{"formula": "Ge₂SSe", "case": "free-standing 2D crystal, +2% biaxial strain in its plane", "xc": "r2SCAN", "remark": "doubtful: it relaxed to a cell whose proportions differ from the given one's by over 8%", "VBM depth below vacuum [eV]": 5.3}
{"formula": "tetragonal Hg₂SeTe", "sg": "P-4m2", "case": "on the lattice of Cd2SeTe", "xc": "PBE", "remark": "doubtful", "shear modulus (VRH average) [GPa]": 9.88, "Young's modulus (Voigt–Reuss–Hill average) [GPa]": 27.49, "elastic stiffness constant C11 [GPa]": 61.87, "elastic stiffness constant C12 [GPa]": 27.75, "elastic stiffness constant C13 [GPa]": 37.47, "elastic stiffness constant C33 [GPa]": 51.18}
{"formula": "trigonal Al₃AsSb₂", "sg": "P3m1", "case": "+1.5% shear strain between [0001] and [1-100]", "xc": "PBE", "total energy per atom referenced to zero strain [meV/atom]": 0.575, "shearing stress (τ) [GPa]": 0.433}
{"formula": "rhombohedral Cs₄TlNbBr₁₂", "sg": "R-3m", "xc": "LDA", "remark": "doubtful", "electron effective mass m* [m_e]": 2.12}
{"formula": "BaSrZr2O6", "sg": "R3m", "xc": "MACE-MPA-0 (machine-learned potential)", "volume [Å³/atom]": 15}
{"formula": "monoclinic HfZrRuN₃", "sg": "P2₁/m", "case": "on the lattice of HfZrNbN3", "xc": "revPBE", "remark": "doubtful", "electronic DOS in a window of about ±0.4 eV centered on the Fermi energy [states/eV per atom]": 0.383}
{"formula": "LuNbS6", "case": "sheet, -1.5% uniaxial strain in its plane, at right angles to a shortest lattice vector", "xc": "r2SCAN", "workfunction [eV]": 6.1}
{"formula": "rhombohedral GeSb₂Se₂Te₂", "sg": "R-3m", "xc": "LDA", "computed band gap [eV]": 0.0}
{"formula": "orthorhombic FeTe", "sg": "Cmme", "xc": "rev-vdW-DF2", "net spin moment [μ_B/atom]": 0.0}
{"formula": "L10 NiZn", "sg": "P4/mmm", "case": "-0.8% biaxial strain in the (001) plane", "xc": "PBEsol", "electronic DOS in a window of about ±0.2 eV centered on the Fermi energy [states/eV per atom]": 0.320, "average Fermi velocity [10⁵ m/s]": 7.186}
{"formula": "MgAgP", "sg": "P-62m", "xc": "PET-OMat-S (machine-learned potential)", "heat of formation [eV atom⁻¹]": -0.3}
{"formula": "Mg6S3Se2Te", "sg": "Cm", "xc": "PBE+SOC", "remark": "doubtful: it includes the strain energy of another functional's geometry", "heat of formation [eV atom⁻¹]": -1.3}
{"formula": "cubic ReO₃", "case": "at 15 GPa", "xc": "PBEsol", "ħω_p (directional average) [eV]": 5.983, "orientation-averaged ρλ product [10⁻¹⁶ Ω m²]": 12.72, "experiment": "ReO3 (Pm-3m) at ambient pressure: plasma energy 5.5 eV"}
{"formula": "HfGeO4", "sg": "P-4m2", "xc": "PBEsol", "ρ_calc [g cm⁻³]": 8.401, "average nearest-neighbor distance ⟨dNN⟩ [Å]": 1.941, "lattice parameter a [Å]": 3.419, "cell length c [Å]": 5.328, "Ge-site bond length averaged over the 4 nearest neighbours [Å]": 1.915}
{"formula": "Mg2SbI", "sg": "P-6m2", "case": "at 0.5 GPa", "xc": "PBEsol+SOC", "DOS at EF [states/eV per atom]": 0.097}
{"formula": "IrSi2", "sg": "Fm-3m", "case": "-2.4% uniaxial strain along [001]", "xc": "PET-OMAD-S (machine-learned potential)", "total energy per atom referenced to zero strain [meV/atom]": 2.091, "uniaxial stress (tension positive) [GPa]": -1.783}
{"formula": "InSbSeTe₂", "case": "free-standing 2D crystal", "xc": "HSE06", "remark": "doubtful", "E_vac − E_CBM [eV]": 4.7}
{"formula": "trigonal In₄TeSe₂S", "sg": "P3m1", "xc": "PET-OMat-S+D3(BJ) (machine-learned potential)", "incompressibility [GPa]": 29}
{"formula": "Zr3In2Ga3", "sg": "P-6m2", "xc": "PET-OMat-S (machine-learned potential)", "volume [Å³/atom]": 21}
{"formula": "GaNbTe2Se2", "case": "sheet", "xc": "PBE", "electronic DOS in a window of about ±0.2 eV centered on the Fermi energy [states/eV per atom]": 0.481}
{"formula": "half-Heusler TiCoSb", "case": "+1.2% uniaxial strain along [110]", "xc": "PBEsol", "remark": "without LO-TO splitting", "maximum zone-center phonon frequency (no LO-TO splitting) [cm-1]": 264, "experiment": "unstrained TiCoSb (half-Heusler, F-43m): highest zone-centre phonon 264 cm⁻¹ (300 K, Raman spectroscopy)"}
{"formula": "orthorhombic ZrNbZn₂", "sg": "Amm2", "xc": "PET-OMat-S (machine-learned potential)", "shear modulus (VRH average) [GPa]": 37.79, "Young's modulus (Voigt–Reuss–Hill average) [GPa]": 101.7, "isotropic Poisson ratio (VRH)": 0.345, "aggregate compressional wave velocity VP [km/s]": 4.658, "shear sound speed (polycrystalline) [km/s]": 2.263, "elastic Debye temperature θD [K]": 290.4}
{"formula": "rhombohedral Al₂O₃", "sg": "R3m", "case": "+0.75% uniaxial strain along [11-20]", "xc": "PBE", "computed smallest direct gap [eV]": 3.976, "experiment": "unstrained Al2O3 (α, R-3c): band gap 8.7 eV (single crystal)"}
{"formula": "α-SnO", "sg": "P4/nmm", "case": "+1.5% biaxial strain in the (001) plane", "xc": "r2SCAN+D3(BJ)-ATM", "computed smallest direct gap [eV]": 2.301, "experiment": "unstrained SnO (P4/nmm): smallest direct gap 2.27 eV"}